At the GGA-PBEsol level, a (010) slab of demicheleite-(I) (bismuth sulfide iodide) (4.2 Å film) shows an ionization potential (IP) of 6.44 eV. Experimentally, BiSI (Pnma) has an ionisation energy of 6.1 eV (approximate; BiOI contamination observed on sample surface).
According to GGA-PBE, the (11-20) surface of Sc3AlN4 in R-3m (4.7 Å film) has an ionization potential (IP) of 3.44 eV.
According to r2SCAN+D3(BJ), a sheet of ThTe2I2 in C2/m (2 layers) has an ionization potential (IP) of 5.66 eV.
At the r2SCAN+rVV10 level, ferroelectric lithium tantalate (112̄0) (7.8 Å film) shows an ionization potential (IP) of 7.34 eV.
At the GGA-PBE level, ordered Ba₀.₅Sr₀.₅O (112̄0) in R3̄m (9.6 Å film) shows an ionization potential (IP) of 2.79 eV.
According to GGA-PBEsol, an atomically thin sheet of ordered MoSe₀.₅Te₁.₅ in P2₁/m (1 layer) (remark: doubtful) has an ionization potential (IP) of 5.16 eV.
According to r²SCAN, a (101̄1) slab of beryllium fluoride (BeF₂) in P6₂22 (6.6 Å film) has an ionization potential (IP) of 9.83 eV.
According to GGA-PBEsol, a thin film exposing the (100) face of KMgBi (about 7 Å thick (on the ordered crystal's own axes)) has an ionization potential (IP) of 3.65 eV.
At the WC level, an atomically thin sheet of ZrPCl in P3m1 (3 layers) (remark: doubtful) shows an ionization potential (IP) of 4.53 eV.
According to r²SCAN, AlBNP (112̄0) in P3m1 (6.3 Å film) has an ionization potential (IP) of 5.43 eV.
At the r²SCAN level, ordered Sc₀.₅Al₀.₅N (112̄0) in R3m (9.8 Å film) shows an ionization potential (IP) of 4.32 eV.
At the GGA-PBE level, ordered In₀.₂Al₀.₈P₀.₆As₀.₄ (010) in Cm (8.0 Å film) shows an ionization potential (IP) of 5.49 eV.
At the GGA-PBE level, a (112̄0) slab of yttrium orthoaluminate (YAlO₃) in R3̄c (10.6 Å film) shows an ionization potential (IP) of 6.45 eV.
At the LDA level, a sheet of Sc4SSe3Te2 shows an ionization potential (IP) of 5.72 eV.
According to LDA, a (111) slab of cuprite (dicopper oxide) (4.9 Å film) has an ionization potential (IP) of 5.64 eV. As measured, it has an ionisation energy of 5.78 eV ((111) face, 90 K, 6 eV laser photoemission).
According to PBEsol+D3(BJ), an atomically thin sheet of antimony tritelluride (Sb₂Te₃) in R3̄m (3 layers) has an ionization potential (IP) of 4.64 eV.
At the TPSS level, ordered Sn₀.₅Ge₀.₅O₂ (100) in Cmmm (12.9 Å film) shows an ionization potential (IP) of 8.02 eV.
At the WC level, monoclinic GaAlO₃ (100) (5.9 Å film) shows an ionization potential (IP) of 7.03 eV.
At the LDA level, Al₃P₂As (112̄0) in P3m1 (9.8 Å film) shows an ionization potential (IP) of 5.66 eV.
At the GGA-PBE level, the (100) surface of BaHCl in P4/nmm (10.9 Å film) shows an ionization potential (IP) of 4.57 eV.
At the PBEsol+D3(BJ) level, 4H-silicon carbide (101̄0) (8.0 Å film, hydrogen-capped) shows an ionization potential (IP) of 4.90 eV.
According to LDA, In₂GaAs₃ (112̄0) in P3m1 (8.4 Å film) has an ionization potential (IP) of 5.01 eV.
According to LDA, the (110) surface of InGa2P3 in Cmc21 (11.6 Å film) has an ionization potential (IP) of 5.51 eV.
At the LDA level, an atomically thin sheet of PbSiCTe in R3m (1 layer) (remark: doubtful) shows an ionization potential (IP) of 4.61 eV.